{"compound": "ZnNi9O10", "space_group": "#2", "method": "r²SCAN+U", "remark": "without LO-TO splitting", "highest-frequency Γ mode without LO–TO splitting [cm^-1]": 534}
{"compound": "TiCu2P", "space_group": "I41/amd", "method": "r²SCAN", "remark": "without LO-TO splitting", "highest-frequency Γ mode without LO–TO splitting [cm^-1]": 366}
{"compound": "Cu3NbSe2S2", "space_group": "#35", "method": "r²SCAN", "remark": "without LO-TO splitting", "highest-frequency Γ mode without LO–TO splitting [cm^-1]": 423}
{"compound": "cadmium(II) sulfide (CdS)", "space_group": "#136", "method": "r²SCAN+rVV10", "remark": "without LO-TO splitting", "highest-frequency Γ mode without LO–TO splitting [cm^-1]": 318, "observed": "CdS (F-43m): highest zone-centre phonon 246 cm⁻¹ (film, 4.1 nm, 100 K, in situ resonant Raman)"}
{"compound": "YH2Br", "space_group": "P-3m1", "method": "r²SCAN+rVV10", "remark": "without LO-TO splitting", "highest-frequency Γ mode without LO–TO splitting [cm^-1]": 1246}
{"compound": "MnSn2F6", "space_group": "#15", "method": "r²SCAN+U", "remark": "has imaginary modes; without LO-TO splitting", "highest-frequency Γ mode without LO–TO splitting [cm^-1]": 477}
{"compound": "SrSeS2", "space_group": "#15", "method": "r²SCAN+rVV10", "remark": "has imaginary modes; without LO-TO splitting", "highest-frequency Γ mode without LO–TO splitting [cm^-1]": 383}
{"compound": "(O2)PdF5", "space_group": "P1", "method": "r²SCAN+rVV10", "remark": "has imaginary modes; without LO-TO splitting", "highest-frequency Γ mode without LO–TO splitting [cm^-1]": 1745}
{"compound": "SrGe(AsO4)2", "space_group": "#12", "method": "r²SCAN", "remark": "has imaginary modes; without LO-TO splitting", "highest-frequency Γ mode without LO–TO splitting [cm^-1]": 939}
{"compound": "CuC6H8O4·2H2O", "space_group": "P-1", "method": "r²SCAN+rVV10", "remark": "without LO-TO splitting", "highest-frequency Γ mode without LO–TO splitting [cm^-1]": 3152}
{"compound": "CaLa2F8", "space_group": "#12", "method": "r²SCAN", "remark": "without LO-TO splitting", "highest-frequency Γ mode without LO–TO splitting [cm^-1]": 423}
{"compound": "yttrium orthoborate (YBO3)", "space_group": "#63", "method": "r²SCAN", "remark": "without LO-TO splitting", "highest-frequency Γ mode without LO–TO splitting [cm^-1]": 1207}